Simulation summary

A neutral Ag-site vacancy in delafossite AgAlO$_{2}$ (space group R$\bar{3}$m) (28-atom cell) was studied in GGA-PBE, where its net spin moment of the cell equals 1.001 μB and its largest spin moment on one atom equals 0.091 μB.
A (11$\bar{2}$0)-oriented surface of rhombohedral Cs$_{2}$O (space group R$\bar{3}$m) (4.2 Å film) was studied in HSE06@PBE, where its electron affinity equals 1.2 eV. When Cs2O (R-3m) is measured, the electron affinity is 0.6 eV (n-type).
Within r²SCAN, As substituting for Se in a sheet of SnSeTe (8.33% As) is found to have a density of states within about 0.4 eV of the Fermi level of 0.301 states/eV per atom.
monoclinic Sn$_{2}$GeSiO$_{8}$ (space group C2) was studied in MACE-MPA-0 (machine-learned potential), where its shear modulus (Hill average) equals 18.40 GPa, its Young's modulus (Hill average) equals 40.69 GPa, its highest zone-centre vibration of the computed cell equals 943.1 cm⁻¹, its Poisson's ratio (Hill average) equals 0.105, its longitudinal speed of sound in a polycrystal equals 3.430 km/s and its transverse speed of sound in a polycrystal equals 2.278 km/s.
A (11$\bar{2}$0)-oriented surface of rhombohedral CoFe (space group R$\bar{3}$m) (7.5 Å film) was studied in GGA-PBE, where its density of states within about 0.2 eV of the Fermi level equals 1.174 states/eV per atom, its spin polarisation near the Fermi level equals -63.73 % and its largest spin moment on one atom equals 2.902 μB.
A substitutional S impurity at the Se site in trigonal Cd$_{2}$SeTe (space group P3m1) (1 in 9) was studied in HSE06@PBE, where its calculated widest gap near the Fermi level equals 0.998 eV and its calculated gap between filled and empty levels equals 0.998 eV.
The (010) surface of GeSi5 (space group Imm2) (11.6 Å film, hydrogen-capped) was studied in GGA-PBEsol, where its electron affinity equals 3.7 eV.
A (110)-oriented surface of tetragonal MgZnO$_{2}$ (space group P4/mmm) (4.3 Å film) was studied in GGA-PBE, where its mean distance to the nearest neighbour equals 2.128 Å, its distance between the film's outermost nuclei equals 2.280 Å and its shortest distance between two atoms equals 2.110 Å.
Within rev-vdW-DF2, monoclinic BiSbSeTe$_{2}$ (space group Pm) (remark: doubtful: the gap is so narrow that the bands may be crossed or inverted) is found to have a calculated smallest direct gap of 0.209 eV.
Within PW91, a (110)-oriented surface of B3 AlAs (10.1 Å film) (remark: doubtful: it includes the strain energy of another functional's geometry) is found to have a surface energy of 0.7 J/m².
MoPt2-type VPt2 (space group Immm) was studied in SevenNet-l3i5 (machine-learned potential), where its energy of formation equals -0.6 eV per atom. In the lab, it shows a formation enthalpy of -111.6 kJ/mol (direct synthesis calorimetry at 1473 K).
Within LDA+U, orthorhombic SrPbHfTiO$_{6}$ (space group Pmmm) is found to have a volume of 13 Å³ per atom.